DFT results

We ran PET-MAD-S 1.6 (machine-learned potential) on the Pt-Ag compound PtAg [No. 123] and found that its C44 is 48.31 GPa, its ν (Hill average) is 0.387, its polycrystalline longitudinal elastic wave velocity vl is 3.585 km s⁻¹, its aggregate shear-wave velocity VS is 1.540 km s⁻¹ and its Debye temperature ΘD from the average sound velocity is 204.8 K.
We ran TPSS on Hf₃Ge (hafnium germanide) [No. 223] and found that its DOS near EF (about ±0.2 eV) is 1.117 states/eV per atom.
Experimentally, YTaO4 (P2/c) has a volume of 12.25 Å³/atom (diffraction). When M'-YTaO4 [P2/c] is calculated with DFT-LDA, the atomic volume is 12 Å³ per atom.
We ran DFT (PBEsol) on NiCuAl [P3m1] and found that its bulk modulus B0 is 150 GPa.